## Cs (P63/mmc)
DFT-r2SCAN results
D(E) averaged from about 0.2 eV below to about 0.2 eV above EF: 1.147 states/eV per atom
mean carrier speed at the Fermi energy: 6.065 10⁵ m/s

## Mo1 Se3 Ta1 Te1 (P3m1), -1.5% uniaxial strain along [1-100], other dimensions held
DFT (LDA) results
D(E) averaged from about 0.2 eV below to about 0.2 eV above EF: 0.637 states/eV per atom

## Al1 Ba1 Ge1 (P-6m2), +0.75% biaxial strain in the (0001) plane
DFT-r2SCAN results
D(E) averaged from about 0.2 eV below to about 0.2 eV above EF: 0.481 states/eV per atom
mean carrier speed at the Fermi energy: 4.884 10⁵ m/s
strain energy: 1.108 meV/atom
direction-averaged in-plane stress σip (positive for tension): 0.905 GPa

## cubic perovskite RbBiO3 (Pm-3m), on the lattice of CsBiO3
SCAN results
D(E) averaged from about 0.2 eV below to about 0.2 eV above EF: 0.437 states/eV per atom

## Hf1 La1 O6 Sr2 (Fm-3m)
DFT (LDA) results
D(E) averaged from about 0.2 eV below to about 0.2 eV above EF: 0.602 states/eV per atom

## SnGe6Si (R3m)
GFN1-xTB (tight binding) results
D(E) averaged from about 0.2 eV below to about 0.2 eV above EF: 0.046 states/eV per atom

## Cd1 Se1 Sn1 Te1, 2D form, on the lattice of SnGeSeTe
DFT (LDA) results
D(E) averaged from about 0.2 eV below to about 0.2 eV above EF: 0.174 states/eV per atom

## Bi1 Ge2 Sb1 Se5 (P3m1)
DFT (LDA) results
D(E) averaged from about 0.2 eV below to about 0.2 eV above EF: 0.130 states/eV per atom

## Al2 Nb1 Ru3 (P-3m1)
DFT-PBE results
D(E) averaged from about 0.2 eV below to about 0.2 eV above EF: 0.459 states/eV per atom
Drude ħω_p (rms average over x, y and z): 3.657 eV
ħω_p,ab: 3.766 eV
c-axis unscreened plasma energy: 3.427 eV
product of resistivity and electron mean free path, averaged over directions: 15.82 10⁻¹⁶ Ω m²
basal-plane ρλ: 15.07 10⁻¹⁶ Ω m²

## Al2 Ge1 (P-3m1)
DFT-PBE results
D(E) averaged from about 0.2 eV below to about 0.2 eV above EF: 0.424 states/eV per atom

## N5 Ti3 Zr2 (R-3m)
DFT-PBEsol results
D(E) averaged from about 0.2 eV below to about 0.2 eV above EF: 0.380 states/eV per atom

## Mo2 Nb1 W1 (P2/m)
DFT-PBEsol results
D(E) averaged from about 0.2 eV below to about 0.2 eV above EF: 0.453 states/eV per atom
mean carrier speed at the Fermi energy: 7.350 10⁵ m/s

## orthorhombic platinum silicide, +2% uniaxial strain along [010]
DFT-PBE results
D(E) averaged from about 0.2 eV below to about 0.2 eV above EF: 0.233 states/eV per atom
strain energy: 3.175 meV/atom
uniaxial normal stress (compression negative): 3.287 GPa

## Sb (Pm-3m)
LDA+SOC results
remark: doubtful
D(E) averaged from about 0.2 eV below to about 0.2 eV above EF: 0.485 states/eV per atom
mean carrier speed at the Fermi energy: 15.61 10⁵ m/s

## Ba1 O2 S1 Sn1 (P4/mmm)
DFT-r2SCAN results
remark: doubtful
D(E) averaged from about 0.2 eV below to about 0.2 eV above EF: 0.062 states/eV per atom

## BaSrRu2O6 (Amm2), +1.5% biaxial strain in the (100) plane, other dimensions held
DFT-PBE results
D(E) averaged from about 0.2 eV below to about 0.2 eV above EF: 0.558 states/eV per atom
spin polarization near the Fermi level: -3.28 %
largest single-site spin moment (m_max): 0.385 μ_B
strain energy: 5.391 meV/atom
direction-averaged in-plane stress σip (positive for tension): 4.614 GPa

## Al2 Ni1 Ru1 (P4/mmm), -1.5% uniaxial strain along [100], other dimensions held
revPBE results
D(E) averaged from about 0.2 eV below to about 0.2 eV above EF: 0.345 states/eV per atom
mean carrier speed at the Fermi energy: 5.360 10⁵ m/s

## Co1 Ni2 Ru1 (P3m1)
DFT-PBEsol results
D(E) averaged from about 0.2 eV below to about 0.2 eV above EF: 1.347 states/eV per atom
mean carrier speed at the Fermi energy: 2.541 10⁵ m/s
spin polarization near the Fermi level: -34.19 %
largest single-site spin moment (m_max): 1.391 μ_B
Drude ħω_p (rms average over x, y and z): 5.545 eV
ħω_p,ab: 5.908 eV

## Si2 W2 Zr1 (I4/mmm)
DFT-r2SCAN results
D(E) averaged from about 0.2 eV below to about 0.2 eV above EF: 0.727 states/eV per atom

## fluorite-type platinum dialuminide (Fm-3m)
LAK results
D(E) averaged from about 0.2 eV below to about 0.2 eV above EF: 0.374 states/eV per atom
mean carrier speed at the Fermi energy: 10.41 10⁵ m/s

## 211 MAX phase vanadium aluminum carbide
DFT-r2SCAN results
D(E) averaged from about 0.2 eV below to about 0.2 eV above EF: 0.542 states/eV per atom

## Cd2 Rh1 (P4/mmm)
DFT-PBE results
D(E) averaged from about 0.2 eV below to about 0.2 eV above EF: 0.350 states/eV per atom
mean carrier speed at the Fermi energy: 7.552 10⁵ m/s

## rock-salt vanadium nitride (Fm-3m)
DFT (LDA) results
D(E) averaged from about 0.2 eV below to about 0.2 eV above EF: 0.795 states/eV per atom
mean carrier speed at the Fermi energy: 4.630 10⁵ m/s
Voigt–Reuss–Hill shear modulus: 184.5 GPa
E_VRH: 473.5 GPa
second-order elastic constant C11: 736.4 GPa
second-order elastic constant C12: 177.7 GPa
experiment: shear modulus = 159 GPa (isotropic average), Young's modulus = 380 GPa (cubic, 298 K); VN (Fm-3m): C12 = 135 GPa (film, line-focus acoustic microscopy); VN (cubic, Fm-3m): C11 = 530 GPa (epitaxial single-crystal film on MgO(001), 1.2 um thick, SAW velocity directional variation)

## NiTe (nickel(II) telluride) (P6_3/mmc), on the lattice of CrTe
PW91 results
D(E) averaged from about 0.2 eV below to about 0.2 eV above EF: 0.713 states/eV per atom
largest single-site spin moment (m_max): 0.000 μ_B